MgPt4Sc5 (space group No. 123) was studied in DFT (r2SCAN), where its volume equals 19 Å³/atom.
Sr6Ca2Co5Fe3O24 (space group P1) was studied in r2SCAN+U, where its volume equals 11 Å³/atom.
Within r2SCAN+rVV10, CsAuPuS3 (space group Cmcm) is found to have a volume of 27 Å³/atom.
Cs2F4OPo (space group No. 63) was studied in DFT (r2SCAN), where its volume equals 23 Å³/atom.
AgBa2O6U (space group No. 12) was studied in DFT (r2SCAN), where its volume equals 16 Å³/atom.
Within DFT (r2SCAN), Be4CoGa (space group No. 216) is found to have a volume of 9 Å³/atom.
B2O3 (space group R-3c) was studied in r2SCAN+rVV10, where its volume equals 10 Å³/atom. Experiment gives B2O3 (P3121) a volume of 9.05 Å³/atom (diffraction).
Within r2SCAN+U, FeO3Ti (space group No. 63) is found to have a volume of 15 Å³/atom. In the lab, FeO3Ti (R-3) shows a volume of 10.53 Å³/atom (diffraction).
Ga3Ni2Y (space group No. 191) was studied in DFT (r2SCAN), where its volume equals 16 Å³/atom.
Within DFT (r2SCAN), AcF12K2Zn3 (space group No. 166) is found to have a volume of 15 Å³/atom.
Al7Ce2Cu2La (space group No. 166) was studied in DFT (r2SCAN), where its volume equals 20 Å³/atom.
F5Na4O2 (space group No. 12) was studied in DFT (r2SCAN), where its volume equals 12 Å³/atom.